crystal & symmetry & system & theory & result & experiment \\
\hline
Cs4CdZnPb2 & C2/m & - & DFT-r2SCAN & lattice parameter a 8.611 Å; lattice parameter b 12.13 Å; cell length c 7.163 Å & - \\
Mg2Zn2SeTe3 & P1 & In replacing Mg (next to 1 Se and 3 Te), 1 in 12 & DFT-r2SCAN & lattice parameter a 4.360 Å; lattice parameter b 7.535 Å; cell length c 7.653 Å; average of the 4 shortest interatomic distances from the doping site 2.840 Å; relative change in mean atomic volume 0.882 % & - \\
Hf2ZrNbN4 & Pmm2 & Ru substituting for Nb, 1 in 4 & DFT-r2SCAN & lattice parameter a 3.202 Å; lattice parameter b 4.487 Å; cell length c 6.500 Å; average of the 6 shortest interatomic distances from the doping site 2.367 Å; relative change in mean atomic volume 1.217 % & - \\
Sr2Ni4Ga3Sn & C222 & - & DFT-PBEsol & lattice parameter a 6.039 Å; lattice parameter b 6.077 Å; cell length c 9.775 Å & - \\
Ti5Sn3 & P63/mcm & - & DFT-r2SCAN & lattice parameter a 8.040 Å; cell length c 5.426 Å & a = 8.049 Å (Mn5Si3 type) \\
Co2AlSi2 & P-3m1 & vanadium replacing Al, 1 in 6 & DFT-r2SCAN & lattice parameter a 3.894 Å; cell length c 4.590 Å; average of the 6 shortest interatomic distances from the doping site 2.335 Å; relative change in mean atomic volume 0.157 % & - \\
Pb6SSe4Te & P1 & - & DFT-PBEsol & lattice parameter a 4.333 Å; lattice parameter b 8.673 Å; cell length c 9.686 Å & - \\
AgHg2BSe4 & I-4 & K replacing Ag, 1 in 4 & DFT-r2SCAN & lattice parameter a 5.817 Å; cell length c 11.76 Å; average of the 4 shortest interatomic distances from the doping site 2.926 Å; relative change in mean atomic volume 2.981 % & - \\
Ta2W2Se7Te & Pm & - & r2SCAN+rVV10 & lattice parameter a 5.913 Å; lattice parameter b 3.412 Å; cell length c 13.13 Å & - \\
W3Al & Pm-3n & Zn substituting for Al, 1 in 8 & DFT-r2SCAN & lattice parameter a 4.975 Å; average of the 12 shortest interatomic distances from the doping site 2.777 Å; relative change in mean atomic volume -0.154 % & - \\
WP2 & C2/m & - & DFT-r2SCAN & lattice parameter a 8.485 Å; lattice parameter b 3.191 Å; cell length c 7.471 Å & a = 8.49, b = 3.162, c = 7.456 Å (alpha, monoclinic OsGe2-type, single crystal, single-crystal X-ray diffraction, on the paper's own axes) \\
Y2Nb2C3 & C2/m & - & DFT-r2SCAN & lattice parameter a 11.72 Å; lattice parameter b 3.406 Å; cell length c 5.796 Å; density 6.039 g/cm3; avg. NN distance rNN 2.249 Å; cell angle beta (conventional cell) 108.3 deg & - \\
Mg3In2Ge3N8 & P-4 & Al replacing Ge (site 2 of 2), 1 in 6 & DFT-r2SCAN & lattice parameter a 4.700 Å; cell length c 9.183 Å; average of the 4 shortest interatomic distances from the doping site 1.899 Å; relative change in mean atomic volume -0.027 % & - \\
Heusler NbNi2Ga & Fm-3m & Ta replacing Nb, 1 in 8 & DFT-r2SCAN & lattice parameter a 5.931 Å; average of the 8 shortest interatomic distances from the doping site 2.553 Å; relative change in mean atomic volume -0.028 % & - \\
TiPt2S5Se & P3m1 & P replacing Se, 1 in 4 & r2SCAN+D3(BJ) & lattice parameter a 3.529 Å; cell length c 15.77 Å; average of the 3 shortest interatomic distances from the doping site 2.452 Å; relative change in mean atomic volume -2.707 % & - \\
SrNi4O8 & R-3m & Hf replacing Ni (site 1 of 2), 1 in 8 & DFT-PBEsol & lattice parameter a 5.779 Å; cell length c 17.72 Å; average of the 6 shortest interatomic distances from the doping site 2.053 Å; relative change in mean atomic volume 4.005 % & - \\
wurtzite-derived beryllium silicon nitride & - & Sb replacing Be, 1 in 8 & DFT-HSE06 & lattice parameter a 5.073 Å; lattice parameter b 5.836 Å; cell length c 4.801 Å; average of the 4 shortest interatomic distances from the doping site 2.238 Å; relative change in mean atomic volume 7.272 % & - \\
potassium tantalum oxide & Pm-3m & Ru replacing Ta, 1 in 8 & DFT-r2SCAN & lattice parameter a 3.978 Å; average of the 6 shortest interatomic distances from the doping site 1.972 Å; relative change in mean atomic volume -0.895 % & - \\
Hf8CN7 & P2/m & - & DFT-r2SCAN & lattice parameter a 5.463 Å; lattice parameter b 3.157 Å; cell length c 10.88 Å & - \\
Sc2CdSnO6 & R3 & - & DFT-r2SCAN & lattice parameter a 5.418 Å; cell length c 14.53 Å & - \\
In2MnZnF6 & Fm-3m & - & DFT-r2SCAN & lattice parameter a 8.346 Å & - \\
Sr2CdO3 & Immm & - & DFT-HSE06 & lattice parameter a 3.529 Å; lattice parameter b 5.053 Å; cell length c 10.51 Å; density 5.946 g/cm3; avg. NN distance rNN 2.440 Å; minimum distance between any two atoms 2.412 Å & - \\
skippenite (Bi2Se2Te) & R-3m & - & r2SCAN+D3(BJ) & lattice parameter a 4.235 Å; cell length c 29.98 Å & a = 4.218, c = 29.24 Å (tetradymite type) \\
YWN3 & C2/m & - & DFT-HSE06 & lattice parameter a 13.71 Å; lattice parameter b 3.536 Å; cell length c 5.905 Å; density 7.316 g/cm3; avg. NN distance rNN 1.943 Å; cell angle beta (conventional cell) 92.89 deg & - \\